Simulation summary

1. GeSnO4 (Cmmm), -3% uniaxial strain along [010]: PBEsol (remark: without LO-TO splitting) maximum zone-center phonon frequency (no LO-TO splitting) 819 1/cm
2. orthorhombic GeSe, biaxially strained by -2% in the (100) plane: MS2 theoretical direct band gap 0.725 eV; vs expt.: unstrained GeSe (Pnma): smallest direct gap 1.15 eV (single crystal, room-temperature absorption)
3. Mn2Y2O7 (No. 227), opposite spins on successive (001) layers: PBEsol theoretical band gap 0.80 eV
4. MoP (No. 187), -0.8% strain applied along the [11-20] axis: PET-MAD-S 1.6 (machine-learned potential) E_strain 0.844 meV atom⁻¹, σ (uniaxial, tension positive) -2.324 GPa
5. ordered Sn0.25Si0.75O2 (No. 5): PBEsol+U electron effective mass 0.81 m₀
6. TaInO4 (No. 36): HSE06@PBE theoretical band gap 3.55 eV
7. KNbO3 (Pm-3m), on the lattice of AgNbO3: LAK lowest q = 0 optical phonon frequency ν_opt (minus sign if imaginary) -254.9 1/cm
8. Ge2NCl (No. 31): PBE (remark: doubtful: it includes the strain energy of another functional's geometry) ΔEf -0.13 eV/atom
9. weberite-type NbGd3O7 (No. 20): PBE+U magnetization M 1.91 Bohr magnetons per atom
10. L10 PdNi (No. 123): LAK (remark: doubtful: it includes the strain energy of another functional's geometry) ΔEf 0.05 eV/atom
11. NbHfSr2O6 (No. 87): PBEsol cell volume per atom 13.2 Å3/atom
12. smithsonite (ZnCO3) (No. 167), biaxially strained by +1.5% in the (0001) plane: WC cell volume per atom 9.4 Å3/atom; vs expt.: unstrained ZnCO3 (R-3c): volume 9.39 Å³/atom (diffraction)